First-principles data

MgZn₂Te₃(010) surface (space group Cc, No. 9), 19.8 Å thick by r2SCAN meta-GGA → calculated lowest direct bandgap 2.331 eV
LaBiO₂Se(010) surface (space group P2₁/m, No. 11), 8.1 Å thick by HSE06 hybrid DFT → calculated lowest direct bandgap 3.147 eV
Rb₂TeSe₂(110) surface (space group Cmc2₁, No. 36), 19.0 Å thick by r2SCAN meta-GGA → calculated lowest direct bandgap 1.214 eV
Hf₄SSe₆Te (space group Cm, No. 8), freestanding sheet, 2-layer-thick film by vdW-DF2 → calculated lowest direct bandgap 0.349 eV
CsAgBr2, (100) film, about 10 Å thick by vdW-DF3-opt1 → calculated lowest direct bandgap 2.385 eV
HgZn₄S₃Se₂ (space group Imm2, No. 44) by HISS → calculated lowest direct bandgap 2.423 eV, hole effective mass mh* harmonically averaged over directions 0.393 m_0
tin(IV) oxide (SnO₂) (space group Pnma, No. 62), (001) slab, 11.3 Å thick by HISS → calculated lowest direct bandgap 4.206 eV; vs experimental value: bulk SnO2 (P42/mnm): band gap 3.6 eV (300 K, optical)
Na3Sr2CaSb2Bi (space group Amm2), (010) surface, 13.9 Å film by HSE06 hybrid DFT → calculated lowest direct bandgap 0.802 eV
Ga₂TeS (space group C2/m, No. 12), freestanding sheet, 2-layer-thick film by HISS → calculated lowest direct bandgap 2.155 eV, hole effective mass mh* harmonically averaged over directions 2.506 m_0
Mo2N3 (space group Cm), (010) surface, 4.3 Å film by HSE06 hybrid DFT → calculated lowest direct bandgap 0.482 eV
Ga₅P₂Sb₃(100) surface (space group Imm2, No. 44), 8.3 Å thick by HSE06 hybrid DFT → calculated lowest direct bandgap 1.461 eV; vs experimental value: GaP0.40Sb0.60 (alloy, zinc blende, F-43m): band gap 1.04 eV (film, 300 K, spectroscopic ellipsometry)
Tl₂TiO₃(100) surface (space group Pnma, No. 62), 12.6 Å thick by r2SCAN meta-GGA (remark: doubtful: the cells may differ in a second way, such as a distortion that only some of them made, so their differences needn't come from the stated change) → calculated lowest direct bandgap 2.773 eV
Tl₃Cd₂I₇(010) surface (space group Pbam, No. 55), 22.1 Å thick by TASK → calculated lowest direct bandgap 3.114 eV
CsLuTe₂(112̄0) surface (space group R3̄m, No. 166), 8.8 Å thick by HSE06 hybrid DFT → calculated lowest direct bandgap 2.525 eV
KTlCl4 (space group I41/a) by mBEEF → calculated lowest direct bandgap 2.983 eV
Pb2SnSTe2 (space group P-3m1) by DFT-LDA → calculated lowest direct bandgap 0.314 eV